Task: estimate the GGA-PBEsol result for a two-dimensional crystal of WSeTe (uniaxial strain ε$_{xx}$ = +0.5%, x ∥ shortest lattice vector).
Answer: total energy per atom referenced to zero strain 0.278 meV atom⁻¹ and uniaxial membrane stress (negative in compression) 0.539 N/m

Task: estimate the LDA result for VB$_2$ (P6$_3$/mmc, no. 194).
Answer: electronic density of states near the Fermi level (within about 0.4 eV) 0.236 states/eV per atom

Task: estimate the revPBE+SOC result for a two-dimensional crystal of MoWS$_4$ (+0.75% in-plane uniaxial strain perpendicular to the shortest lattice vector).
Answer: calculated band gap E$_g$ 1.49 eV

Q: What does revPBE give for NbTa (P4/nmm, no. 129)?
A: The electronic density of states near the Fermi level (within about 0.2 eV) is 1.478 states/eV per atom.

Q: What does GGA-PBE give for NbHfGe$_2$Si$_2$ (C2, no. 5) (+1% [010] uniaxial strain)?
A: The electronic density of states near the Fermi level (within about 0.2 eV) is 0.293 states/eV per atom, the total energy per atom referenced to zero strain is 1.185 meV atom⁻¹ and the longitudinal stress in uniaxial tension (+) or compression (−) is 2.357 GPa.

Q: What does LDA (VWN) give for AgAl5 (P2/m) (remark: doubtful: the k-mesh, or the interpolation on it, may be too coarse)?
A: The electronic density of states near the Fermi level (within about 0.2 eV) is 0.386 states/eV per atom.

Task: estimate the PET-MAD-S 1.6 (machine-learned potential) result for Nb$_3$Ta$_2$C$_2$N$_3$ (Amm2, no. 38) ((001)-plane biaxial strain: +2%, cell clamped out of plane).
Answer: total energy per atom referenced to zero strain 18.74 meV atom⁻¹ and half-trace of the in-plane stress tensor (compression negative) 13.04 GPa

Task: estimate the revPBE result for BiCsO$_2$ (C2/c, no. 15) (remark: doubtful: it includes the strain energy of another functional's geometry).
Answer: formation enthalpy -1.24 eV/atom

Task: estimate the GGA-PBE result for Zn2SeTe (P3m1).
Answer: formation enthalpy -0.55 eV/atom

Q: What does PW91 give for PbGaCu$_6$ (Pmm2, no. 25) (-2% [100] uniaxial strain)?
A: The electronic density of states near the Fermi level (within about 0.2 eV) is 0.289 states/eV per atom.

Task: estimate the GGA-PBEsol result for rhombohedral FeBiO$_3$.
Answer: mean atomic volume 12.1 Å3/atom
In the lab, it shows a volume of 12.47 Å³/atom (295 K, diffraction).

Task: estimate the PET-OMat-S (machine-learned potential) result for GaAl2Sb2As (Imm2).
Answer: B$_0$ 51 GPa

Task: estimate the GGA-PBE result for Mg2MnB6 (C2/m).
Answer: calculated band gap E$_g$ 0.00 eV

Q: What does TPSS give for AlBN$_2$ (P-6m2, no. 187)?
A: The calculated band gap E$_g$ is 3.16 eV.

Q: What does r²SCAN give for Sc3HfIr8 (R3m)?
A: The formation enthalpy is -0.79 eV/atom.

Q: What does r²SCAN give for PbLu$_3$S$_4$ (Pm-3m, no. 221)?
A: The electronic density of states near the Fermi level (within about 0.2 eV) is 0.409 states/eV per atom, the polycrystalline shear modulus in the Voigt-Reuss-Hill approximation is 42.49 GPa, the Young's modulus (Voigt–Reuss–Hill average) is 110.1 GPa, the C11 is 208.5 GPa, the C12 is 30.17 GPa and the C44 is 24.55 GPa.

Task: estimate the r²SCAN result for GaTi$_6$Sb (P-6m2, no. 187) (under 5 GPa pressure).
Answer: mean atomic volume 16.4 Å3/atom

Task: estimate the GGA-PBE result for W$_2$GeSi$_3$ (Amm2, no. 38) (+1% [100] uniaxial strain) (remark: doubtful: the k-mesh, or the interpolation on it, may be too coarse).
Answer: electronic density of states near the Fermi level (within about 0.2 eV) 0.126 states/eV per atom

Q: What does GGA-PBEsol give for GaSbP$_2$ (Ima2, no. 46)?
A: The calculated density is 4.813 g cm⁻³, the mean NN distance is 2.433 angstrom, the lattice parameter a is 7.696 angstrom, the unit cell dimension b is 9.602 angstrom, the c-axis lattice parameter is 9.466 angstrom and the mean distance between the antimony site and the 4 closest atoms is 2.698 angstrom.

Q: What does r²SCAN give for TiWO$_4$ (Cmmm, no. 65) (+1% (010) biaxial strain)?
A: The maximum first-shell bond length around oxygen is 2.020 angstrom and the relative change in the (010) interplanar spacing is -0.441 %.

Task: estimate the SevenNet-l3i5 (machine-learned potential) result for GeSn3Si2N8 (C2) (+1.5% biaxial strain in the (001) plane, other dimensions held).
Answer: total energy per atom referenced to zero strain 6.276 meV atom⁻¹ and half-trace of the in-plane stress tensor (compression negative) 5.116 GPa

Q: What does HSE06@PBE give for GaAlN2 (P3m1) (-2.4% biaxial strain in the (10-10) plane, other dimensions held)?
A: The calculated E$_g$^dir is 4.230 eV.

Task: estimate the GGA-PBE result for ZnMg$_3$O$_4$ (Cmmm, no. 65) (-1.2% (001) biaxial strain) (remark: without LO-TO splitting).
Answer: highest phonon wavenumber at q = 0 (without LO–TO splitting) 555 cm-1

Q: What does GGA-PBEsol give for Co$_8$RuPd (P2/m, no. 10) (-2% (010) biaxial strain)?
A: The mean atomic volume is 10.9 Å3/atom.

Task: estimate the GGA-PBE result for antiperovskite GaMn$_3$C (ferromagnetic order).
Answer: electronic density of states near the Fermi level (within about 0.4 eV) 0.832 states/eV per atom, spin polarisation of the electronic states near the Fermi level -30.78 % and largest local magnetic moment (spin contribution) 1.257 μB
Measurements on GaMn3C (cubic, Pm-3m) find an ordered moment of 1.8 μB (for Mn, 4.2 K).

Q: What does rSCAN give for TiSnBa$_2$O$_6$ (Fm-3m, no. 225)?
A: The E − E(P4mm) is -0.70 meV atom⁻¹.

Task: estimate the GGA-PBEsol result for Al$_3$Cu (C2/m, no. 12) (-1.2% [100] uniaxial strain).
Answer: mean atomic volume 14.7 Å3/atom

Task: estimate the SevenNet-0 (machine-learned potential) result for LiSbS2 (C2/c) (+1.6% uniaxial strain along [010], other dimensions held).
Answer: total energy per atom referenced to zero strain 0.587 meV atom⁻¹ and longitudinal stress in uniaxial tension (+) or compression (−) 0.513 GPa

Q: What does GGA-PBE give for Ba3Hf3Al2P2 (P-4m2) (remark: doubtful)?
A: The formation enthalpy is -0.01 eV/atom.

Q: What does GGA-PBEsol give for GeC$_3$O$_8$ (C2, no. 5)?
A: The B$_0$ is 91 GPa.

Task: estimate the LDA result for Fe$_3$C (Pnma, no. 62).
Answer: spin polarisation of the electronic states near the Fermi level 6.10 %

Task: estimate the GGA-PBE result for TaNbCN (P3m1) (+1% biaxial strain in the (0001) plane).
Answer: calculated band gap E$_g$ 0.00 eV